[HSE] Sn2Si2S4Te3Se, 2D form (remark: doubtful: this k-mesh is coarse for a metal): E_vac − EF = 4.86 eV
[LDA] CoNi2Si6 in P-3m1, trigonal, (10-10) face, 6.5 Å thick film: E_vac − EF = 4.97 eV
[PBE+SOC] IrCoSi2, slab model of the (001) surface, ≈9-Å-thick layer: E_vac − EF = 4.68 eV
[GGA-PBE] LiRuGa2 in Fm-3m, cubic, (110) face, 6.4 Å thick film: E_vac − EF = 4.30 eV
[GGA-PBEsol] NaPd3 in I4/mmm, tetragonal, (100) face, 3.9 Å thick film: E_vac − EF = 3.41 eV
[GGA-PBE] TiIrO4 in Cmmm, (100) surface, 9.6 Å film: E_vac − EF = 5.96 eV
[GGA-PBEsol] rutile MoO2 in P42/mnm, (001) surface, 7.9 Å film: E_vac − EF = 4.05 eV; vs experiment: MoO2 (monoclinic distorted rutile, P21/c): work function = 5.15 eV (VLEED)
[rev-vdW-DF2] Y2C2IBr, 2D form (remark: doubtful): E_vac − EF = 4.37 eV
[GGA-PBEsol] zinc-blende GaBi in F-43m, (110) surface, 17.9 Å film: E_vac − EF = 4.14 eV
[LDA] CaGa2, (10-10) film, about 8 Å thick, with Sn for the outermost Ga: E_vac − EF = 4.82 eV
[GGA-PBEsol] In in I-43d, (001) surface, 7.3 Å film: E_vac − EF = 4.07 eV; vs experiment: In (phase not stated): work function = 4.12 eV (polycrystal or average over low-index faces)
[GGA-PBEsol] Cu in Fm-3m, (110) surface, 7.6 Å film: E_vac − EF = 4.56 eV; vs experiment: work function = 4.5 eV (single crystal, (110) face, angle-resolved photoemission)
[r²SCAN] TiSb2 in I4/mcm, (101) surface, 6.5 Å film: E_vac − EF = 4.45 eV
[PBE+rVV10L] CoFe, slab model of the (100) surface, ~8 Å thick, outermost Fe replaced by Pt: E_vac − EF = 4.98 eV
[GGA-PBE] rutile VO2 in P42/mnm, (100) surface, 9.2 Å film: E_vac − EF = 5.76 eV; vs experiment: VO2 (P21/c): work function = 4.81 eV
[vdW-DF-cx] B2 NiMn, (110) face, 4.1 Å thick film: E_vac − EF = 4.28 eV
[LDA] TiTaNb2C4 in P4mm, tetragonal, (110) face, 11.1 Å thick film: E_vac − EF = 3.92 eV
[GGA-PBEsol] Co, slab model of the (001) surface, ~10 Å thick, outermost Co replaced by Pt: E_vac − EF = 5.54 eV
[GGA-PBEsol] MgAl in R-3m, rhombohedral, (10-10) face, 7.0 Å thick film: E_vac − EF = 3.77 eV
[LDA] Zr6CN5 in C2/m, (100) surface, 4.8 Å film: E_vac − EF = 3.21 eV
[r²SCAN+rVV10] Li2AgSn in F-43m, cubic, (110) face, 9.3 Å thick film: E_vac − EF = 4.29 eV
[LDA] Cr2Al, slab model of the (110) surface, ~8 Å thick, outermost Al replaced by Tl: E_vac − EF = 4.86 eV
[LDA] TiPBr, neutral P-on-Ti antisite defect in a sheet, 36 atoms per supercell (remark: doubtful): E_vac − EF = 4.78 eV
[GGA-PBE] RuPtGeSi in P21, monoclinic, (001) face, 9.9 Å thick film: E_vac − EF = 4.37 eV